Task: estimate the MACE-MPA-0 (machine-learned potential) result for AlIn₄As₃Sb₂ (R3m, No. 160).
Answer: formation energy per atom -0.18 eV/atom

Q: What does DFT (PBEsol) give for L12 SnPd₃ (Pm3̄m, No. 221) ((111) plane strained biaxially by -0.75%)?
A: The volume per atom is 15.6 Å³ per atom.
Experimentally, unstrained SnPd3 (Pm-3m) has a volume of 15.61 Å³/atom (diffraction).

Task: estimate the DFT (PBEsol) result for AuScMg₂ (F4̄3m, No. 216).
Answer: resistivity ρ at 300 K 27.9 μΩ-cm

Q: What does DFT (PBEsol) give for ZnRh₂Ta (I4/mmm, No. 139)?
A: The D(E) averaged from about 0.2 eV below to about 0.2 eV above EF is 0.317 states/eV per atom, the ⟨vF⟩ is 6.393 10⁵ m/s, the shear modulus (VRH average) is 90.59 GPa, the E_VRH is 241.7 GPa, the C11 is 309.4 GPa and the C12 is 190.6 GPa.

Task: estimate the HSEsol result for Zn₂TiSi (P4/mmm, No. 123).
Answer: lowest optical-branch frequency at the BZ center (negative for an imaginary mode) 161.2 cm-1

Task: estimate the DFT (PBEsol) result for CuAu₃ (Pmm2, No. 25).
Answer: D(E) averaged from about 0.2 eV below to about 0.2 eV above EF 0.320 states/eV per atom, ⟨vF⟩ 10.58 10⁵ m/s, directionally averaged bare plasma frequency 8.171 eV and product of resistivity and electron mean free path, averaged over directions 8.582 10⁻¹⁶ Ω m²

Task: estimate the r2SCAN meta-GGA result for Zn₃MgS₂Se₂ (Fmm2, No. 42).
Answer: density 4.192 g/cm^3, mean NN distance 2.389 Å, a 7.899 Å, lattice constant b 7.942 Å, unit-cell edge length c 11.18 Å and mean distance d_avg of the 4 nearest atoms from the Zn site 2.401 Å

Task: estimate the r2SCAN+D4 result for ZnHg₂Mg₂Se₅ (R3m, No. 160).
Answer: volume per atom 26.5 Å³ per atom

Q: What does vdW-DF give for Au₂Pd₂Sr₂Si₃Ge (C2, No. 5) (remark: doubtful: it includes the strain energy of another functional's geometry)?
A: The formation energy per atom is -0.54 eV/atom.

Task: estimate the PET-MAD-S 1.6 (machine-learned potential) result for AlHf₂Si₂ (Immm, No. 71) ((010) plane strained biaxially by +0.8%).
Answer: E(ε) − E(0) 1.750 meV per atom and mean in-plane stress σ∥ (positive = tensile) 2.087 GPa

Q: What does HISS give for TaSi₂ (P4/nmm, No. 129) (cell parameters taken from TaGe₂)?
A: The calculated band gap is 0.00 eV.
Experiment gives unstrained TaSi2 (P6222) a band gap of 0 eV (a metal, no gap).

Q: What does PET-OMat-S (machine-learned potential) give for Ir₂CoTa (I4̄m2, No. 119) (remark: without LO-TO splitting)?
A: The maximum zone-center phonon frequency (no LO-TO splitting) is 179 cm-1.